First-principles data

With HSE, we obtain for an atomically thin sheet of ZrSnS<sub>4</sub> a calculated band gap E<sub>g</sub> of 1.17 eV.
With r2SCAN+rVV10, we obtain for an atomically thin sheet of tetragonal PbFBr (#129) (2 ML) a calculated band gap E<sub>g</sub> of 3.20 eV.
With GGA-PBE, we obtain for the (100) surface of In3P2Sb (I-4m2) (8.6 Å film) a calculated band gap E<sub>g</sub> of 0.74 eV.
With HSE, we obtain for the tapiolite ferrous tantalate (100) surface (7.2 Å thick film) a calculated band gap E<sub>g</sub> of 2.07 eV.
With HSE06@PBE, we obtain for zinc-blende ZnTe a calculated band gap E<sub>g</sub> of 2.23 eV. As measured, it has a band gap of 2.3 eV (zincblende).
With GGA-PBEsol, we obtain for the orthorhombic YPb<sub>2</sub>VO<sub>6</sub> (010) surface (#38) (6.2 Å thick film) a calculated band gap E<sub>g</sub> of 2.29 eV.
With GGA-PBE, we obtain for the CuPt-ordered In<sub>0.5</sub>Al<sub>0.5</sub>P (11-20) surface (4.0 Å thick film) a calculated band gap E<sub>g</sub> of 2.08 eV. As measured, In0.5Al0.5P (zincblende random alloy, F-43m) has a smallest direct gap of 2.6 eV (film, low-temperature optical absorption).
Calculations on the (100) surface of TaWSi4 (C2/m) (4.0 Å film) with r²SCAN yield a calculated band gap E<sub>g</sub> of 0.00 eV.